Computed values

| Crystal | Space group | System | Functional | Remark | Result | observed |
|---|---|---|---|---|---|---|
| ZnCP2 | No. 12 | - | r2SCAN+rVV10 | - | density of electronic states g(E) within roughly 0.4 eV on either side of the Fermi level 0.349 states/eV per atom; maximum phonon frequency at Γ (simulation cell) 1262 cm⁻¹ | - |
| Cu3InC | No. 221 | - | r²SCAN | doubtful; without LO-TO splitting | ω_max(Γ) 538 cm⁻¹ | - |
| alpha-Zn2V2O7 | - | [001] axis strained uniaxially by -1% | r²SCAN | - | mean atomic volume 13.1 Å^3/atom | unstrained Zn2V2O7 (C2/m): volume = 12.71 Å³/atom (diffraction) |
| SnSi5 | No. 119 | - | WC | - | formation energy from the elements 0.09 eV atom⁻¹ | - |
| Ti3SnN2 | No. 194 | - | optB88-vdW | - | density of electronic states g(E) within roughly 0.4 eV on either side of the Fermi level 0.568 states/eV per atom | - |
| MgSn3O4 | Pmm2 | - | r²SCAN | - | computed energy gap 0.58 eV | - |
| SrIrGe2 | R-3m | - | GGA-PBEsol | without LO-TO splitting | ω_max(Γ) 203 cm⁻¹ | - |
| VSbO5 | No. 129 | - | PBEsol+U+D3(BJ)-ATM | doubtful: it relaxed to a cell whose proportions differ from the given one's by over 8% | bulk modulus K 67 GPa | - |
| CuLi | No. 221 | same cell size and shape as PdLi | HSE | without LO-TO splitting | ω_max(Γ) 359 cm⁻¹ | - |
| AlLaSn | P63/mmc | - | SevenNet-0 (machine-learned potential) | - | mean atomic volume 27.0 Å^3/atom | - |
| Zr2InN | R-3m | - | r²SCAN | - | formation energy from the elements -1.19 eV atom⁻¹ | - |
| Cu2SiO4 | No. 122 | under biaxial strain of +0.8% in the (001) plane | PET-OMat-S (machine-learned potential) | - | lowest Γ-point phonon frequency excluding acoustic modes (imaginary reported as negative) 69.86 cm⁻¹ | - |